crystal & space group & method & remark & result & measured \\
\hline
CaSi on a GaP(100) substrate & - & r2SCAN meta-GGA & - & interface energy -0.212 J/m² & - \\
NiSb2(110) [Pnnm] on a Ca3WO6(10-1) [P21/c] substrate & - & r²SCAN+rVV10 & this method failed a lab check: work of separation & work of separation 1.04 J/m² & - \\
Fm-3m NbC(100) on P6/mmm MgB2(0001), fit 2 & - & r²SCAN+rVV10 & - & work of separation 3.09 J/m²; shortest distance across 1.60 Å; contact potential -2.32 eV & - \\
Ti3P(120) surface & P42/n & r2SCAN meta-GGA & - & work function 3.3 eV & - \\
Cu2GaAlO4 & P2/m & DD-RSH-CAM with spin-orbit coupling & - & computed band gap 3.8 eV & CuAl0.5Ga0.5O2 (alloy, R-3m): band gap 2.84 eV (optical absorption) \\
Pt(111) [Fm-3m] on a ZrO2(111) [Fm-3m] substrate & - & r²SCAN+rVV10 & - & shortest distance across 2.15 Å; interface dipole 0.548 eV & - \\
NbC(100) [Fm-3m] on a LaSb(100) [Fm-3m] substrate & - & r²SCAN+rVV10 & - & work of separation 1.12 J/m²; shortest distance across 2.76 Å; contact potential -0.115 eV & - \\
NaBr(100) [Fm-3m]/GeTe(100) [Fm-3m] & - & r²SCAN+rVV10 with HSE06 band edges & - & valence offset (film less substrate) -2.95 eV; conduction offset (film less substrate) 2.10 eV & - \\
LaErIr2(212) surface & P4/mmm & DFT (PBEsol) & - & work function 3.1 eV & - \\
F-43m AlAs(110) on R-3m KDyS2(10-14) & - & r²SCAN+rVV10 & - & work of separation 0.695 J/m²; shortest distance across 2.35 Å; interface dipole 1.53 eV & - \\
BPO4(100) [I-4]/BAsO4(100) [I-4] & - & r²SCAN+rVV10 with HSE06 band edges & - & valence offset (film less substrate) -0.0882 eV; conduction offset (film less substrate) 2.80 eV & - \\
Ca(100) [Fm-3m] on a CaS(100) [Fm-3m] substrate & - & r²SCAN+rVV10 & this method failed a lab check: work of separation & work of separation 0.933 J/m² & - \\
RuO2(100) [P42/mnm] on a BaZrO3(100) [Pm-3m] substrate, lattice match 3 & - & r²SCAN+rVV10 & - & shortest distance across 1.81 Å; interface dipole 0.914 eV & - \\
GaAs(100) [F-43m] on a BeTe(100) [F-43m] substrate, lattice match 2 & - & r²SCAN+rVV10 & - & work of separation 2.57 J/m²; shortest distance across 2.25 Å; interface dipole -0.401 eV & - \\
bilayer with MoxW1−xS2 (x = 0.25) on top of PtSSe & - & r²SCAN+rVV10 & - & binding energy 16.0 meV/Å²; spacing 3.44 Å; interface dipole 0.0343 eV & - \\
CaMoO4(001) [I41/a] on a TaON(100) [P21/c] substrate & - & r²SCAN+rVV10 & - & work of separation 1.73 J/m²; shortest distance across 2.19 Å; interface dipole -1.35 eV & - \\
Au(111) [Fm-3m] on a GaBO3(10-11) [R-3c] substrate & - & r²SCAN+rVV10 & this method failed a lab check: work of separation & work of separation 0.475 J/m² & - \\
KCl(100) [Fm-3m] on a Ba3P4(010) [Fdd2] substrate & - & r²SCAN+rVV10 & - & work of separation 0.352 J/m²; shortest distance across 3.06 Å; interface dipole -0.577 eV & - \\
ordered Mg0.5Hg0.5Te & I-42d & r²SCAN+rVV10 & - & density 5.86 g/cm³; energy above competing phases 15 meV/atom; cohesive energy 2.47 eV/atom & - \\
P63/mmc Sm(0001) on F-43m ZnS(110) & - & r²SCAN+rVV10 with HSE06 band edges & this method failed a lab check: a barrier's change between two metals on one substrate; 4f levels left out & electron barrier 0.953 eV; hole barrier 2.45 eV & - \\
BaWO4(001) [I41/a] on a Cu3NbSe4(100) [P-43m] substrate & - & r²SCAN+rVV10 & - & shortest distance across 2.02 Å & - \\
Fm-3m SrF2(111) on P-3m1 CaZn2P2(0001) & - & r²SCAN+rVV10 with HSE06 band edges & - & valence offset (film less substrate) -6.06 eV; conduction offset (film less substrate) 1.51 eV & - \\
KNdTe2(0001) [R-3m]/KErTe2(0001) [R-3m], lattice match 3 & - & r²SCAN+rVV10 with HSE06 band edges & 4f levels left out & valence offset (film less substrate) -0.134 eV; conduction offset (film less substrate) -0.191 eV & - \\
Ba3SnO(110) [Pm-3m] on a Nb3B4(011) [Immm] substrate, lattice match 3 & - & r²SCAN+rVV10 & - & work of separation 1.63 J/m²; shortest distance across 2.92 Å; contact potential -3.59 eV & - \\